Computed values

## B1 LiBr, sheared by +3.6% between the [001] and [110] axes
DFT (PBE) results
static dielectric constant: 17.8
expt.: unstrained LiBr (NaCl structure, Fm-3m): static permittivity = 13.28 (300 K, 500 Hz to 20 MHz)

## B1 MgS, +1.5% biaxial strain parallel to (111)
DFT (PBEsol) results
static dielectric constant: 15.8
expt.: unstrained MgS (rock salt, Fm-3m): static permittivity = 11

## CsNaTe in P4/nmm, #129, using the CsNaSe cell parameters
DFT (PBE) results
static dielectric constant: 7.1

## Zn4TeSe3 in P-43m, at 4 GPa
DFT (PBE) results
remark: doubtful
static dielectric constant: 10.4

## ZrCl4 in P2/c, #13, +1.2% biaxial strain parallel to (010)
PBE+D3(BJ) results
static dielectric constant: 6.1

## MgZnO2 in P-4m2, #115, -1% biaxial strain parallel to (001)
DFT (PBE) results
static dielectric constant: 7.7

## α-PbO2-type MgF2
DFT (PBE) results
static dielectric constant: 5.8
expt.: MgF2 (P42/mnm): static permittivity = 5.5

## MgIn2HfO6 in P-3m1, #164, +2.25% axial strain along [11-20] at fixed cross-section
DFT (r2SCAN) results
static dielectric constant: 21.2

## HfSiO4 in Cmmm, #65
DFT (PBEsol) results
static dielectric constant: 21.8
expt.: HfSiO4 (amorphous): static permittivity = 15

## Cu3TeS3Cl in R3m, -0.8% biaxial strain in the (10-10) plane
DFT (PBE) results
remark: doubtful
static dielectric constant: 13.3

## InF3 in R-3c
DFT (PBEsol) results
static dielectric constant: 6.3

## zincblende InP
DFT (PBEsol) results
remark: doubtful
static dielectric constant: 15.2
expt.: static permittivity = 12.4 (zincblende, 298 K)

## Ga4P3As in Amm2, at 3 GPa
DFT (r2SCAN) results
static dielectric constant: 11.4

## Al3P2As in Imm2, #44, +2% axial strain along [001] at fixed cross-section
DFT (PBEsol) results
static dielectric constant: 11.0

## zincite (ZnO)
DFT (PBEsol) results
remark: doubtful
static dielectric constant: 10.6
expt.: static permittivity = 8.84 (300 K, for longitudinal acoustic mode)

## InAl3O6 in R3, #146, +2% biaxial strain parallel to (0001)
DFT (PBEsol) results
static dielectric constant: 12.8

## anti-CdCl2-type Cs2O in R-3m, #166
r2SCAN+D3(BJ) results
static dielectric constant: 11.0

## wurtzite CdS, -0.8% biaxial strain parallel to (0001)
DFT (PBE) results
remark: doubtful
static dielectric constant: 9.8
expt.: unstrained CdS (hexagonal, P63mc): static permittivity = 8.9 (single crystal)

## rutile GeO2, at p = 9 GPa
DFT (PBEsol) results
static dielectric constant: 12.7
expt.: GeO2 (P42/mnm) at ambient pressure: static permittivity = 14.5 (single crystal, in the basal plane, infrared reflectance)

## GaAlN2 in P3m1
revPBE results
static dielectric constant: 9.9

## perovskite KZnF3 in Pm-3m, +1% uniaxial strain along [001]
DFT (PBEsol) results
static dielectric constant: 9.8
expt.: unstrained KZnF3 (Pm-3m): static permittivity = 8.85

## 3C-AlN, +2% biaxial strain parallel to (111)
DFT (PBE) results
static dielectric constant: 9.0
expt.: AlN (F-43m): static permittivity = 8.07 (film, from the ellipsometric dielectric function)

## Ga5AlN6 in Cm
DFT (PBE) results
static dielectric constant: 10.5

## Si2N2O in Cmc21, -4.5% biaxial strain in the (001) plane
DFT (PBEsol) results
static dielectric constant: 6.3
expt.: unstrained Si2N2O (Cmc21): static permittivity = 6.17 (dielectric measurement at 1 MHz)

## Cd2Zn2S3Se in P3m1, #156, using the Mg2Zn2S3Se cell parameters
DFT (PBE) results
remark: doubtful
static dielectric constant: 9.3

## SrPbTi2O6 in Pmm2, #25, sheared by +3% between the [001] and [100] axes
DFT (PBEsol) results
static dielectric constant: 117.1
expt.: unstrained SrPbTi2O6 (alloy, P4mm): static permittivity = 813 (298 K, dielectric measurement at 100 Hz)

## Ba2OsH6 in Fm-3m
DFT (PBEsol) results
static dielectric constant: 11.2

## Y2O3 in R-3c, #167, using the In2O3 cell parameters
DFT (PBE) results
static dielectric constant: 13.0
expt.: Y2O3 (Ia-3): static permittivity = 15 (gate dielectric)

## LaLuO3 in P3m1, #156
DFT (PBEsol) results
static dielectric constant: 21.2
expt.: LaLuO3 (perovskite, Pnma): static permittivity = 22 (single crystal)

## AlGa3P4 in P-43m, #215
DFT (PBEsol) results
static dielectric constant: 12.1

## tetragonal ZrO2, -1.2% biaxial strain parallel to (110)
DFT (PBE) results
static dielectric constant: 64.3
expt.: unstrained ZrO2 (tetragonal, P42/nmc): static permittivity = 26 (ceramic, 298 K, at 100 kHz)

## RbO4Cl in F-43m, #216
DFT (PBE) results
static dielectric constant: 6.7